the Hubbard-I limit (on PBEsol, with multiplets scaled to measurement) gives the Dy-Lu-Hg compound DyLu<sub>3</sub>Hg<sub>4</sub> (Im-3m, No. 229) a f ion's valence in the Hubbard-I limit of 3 and an energy to bring an electron from the filled bands into the f shell, in the Hubbard-I limit of 1.5 eV.
the Hubbard-I limit (on PBEsol, with multiplets scaled to measurement) predicts that TbCuTe<sub>2</sub> (terbium copper telluride) (P3m1, No. 156) has a f ion's valence in the Hubbard-I limit of 3 and an energy to bring an electron from the filled bands into the f shell, in the Hubbard-I limit of 3.4 eV.
the Hubbard-I limit (on PBEsol, with multiplets scaled to measurement) predicts that PrIr2Si2 (I4/mmm) has a f ion's valence in the Hubbard-I limit of 3 and an energy to bring an electron from the filled bands into the f shell, in the Hubbard-I limit of 2.8 eV.
the Hubbard-I limit (on PBEsol, with multiplets scaled to measurement) predicts that praseodymium oxysulphide (P-3m1, No. 164) has a f ion's valence in the Hubbard-I limit of 3 and an energy to bring an electron from the filled bands into the f shell, in the Hubbard-I limit of 5.3 eV.
the Hubbard-I limit (on PBEsol, with multiplets scaled to measurement) gives samarium sesquioxide (Ia-3, No. 206) a f ion's valence in the Hubbard-I limit of 3 and an energy to bring an electron from the filled bands into the f shell, in the Hubbard-I limit of 4.5 eV.